{"formula": "Ge7Sn", "sg": "P3m1", "xc": "PBEsol", "density [g/cm³]": 5.349, "mean distance to the nearest neighbour [Å]": 2.484, "lattice constant a [Å]": 4.093, "lattice constant c [Å]": 26.84, "mean distance from the Sn site to its 4 nearest neighbours [Å]": 2.590}
{"formula": "L12 TiAl3", "sg": "Pm-3m", "expt.": "TiAl3 (I4/mmm): Poisson's ratio 0.18; TiAl3 (I4/mmm): Debye temperature 681 K (single crystal, 295 K, from elastic constants, ultrasonic velocities)", "xc": "PBEsol", "Poisson's ratio (Hill average)": 0.230, "longitudinal speed of sound in a polycrystal [km/s]": 7.820, "transverse speed of sound in a polycrystal [km/s]": 4.632, "elastic Debye temperature [K]": 613.5}
{"formula": "BiAs6", "sg": "C2/m", "xc": "LDA", "volume [Å³ per atom]": 21.1}
{"formula": "GeS (germanium monosulfide)", "sg": "R3m", "expt.": "GeS (Pnma): smallest direct gap 1.59 eV (single crystal, 295 K, photoreflectance)", "xc": "GW (G0W0 from PBE)", "remark": "doubtful: the gap is so narrow that the bands may be crossed or inverted", "calculated smallest direct gap [eV]": 0.144}
{"formula": "NbSeTe", "sg": "P63mc", "xc": "r2SCAN+rVV10", "remark": "doubtful", "density of states within about 0.4 eV of the Fermi level [states/eV per atom]": 0.718}
{"formula": "GaBN2", "sg": "R3m", "xc": "GW (G0W0 from PBE)", "calculated band gap [eV]": 4.09}
{"formula": "LaYTi2S6", "sg": "Fm-3m", "xc": "RPBE", "volume [Å³ per atom]": 21.3}
{"formula": "wurtzite magnesium oxide", "sg": "P63mc", "expt.": "MgO (rock salt, Fm-3m): band gap 7.7 eV", "xc": "GW (G0W0 from PBE)", "calculated band gap [eV]": 5.67}
{"formula": "Hf4S5TeSe2", "sg": "Cm", "xc": "optB88-vdW", "volume [Å³ per atom]": 24.2}
{"formula": "Au2Zn", "sg": "Fd-3m", "xc": "PBEsol", "density [g/cm³]": 13.64, "mean distance to the nearest neighbour [Å]": 2.860, "lattice constant a [Å]": 7.648, "mean distance from the Zn site to its 16 nearest neighbours [Å]": 3.206}
{"formula": "CuAu-I ordered InGaAs2", "xc": "r2SCAN+D4", "remark": "without LO-TO splitting", "highest zone-center phonon [cm⁻¹]": 258}
{"formula": "CdZn3S4", "sg": "Pm", "case": "-2.4% biaxial strain in the (100) plane", "xc": "Stillinger-Weber (force field)", "energy relative to the unstrained cell [meV/atom]": 10.93, "mean in-plane stress, positive in tension [GPa]": -3.521}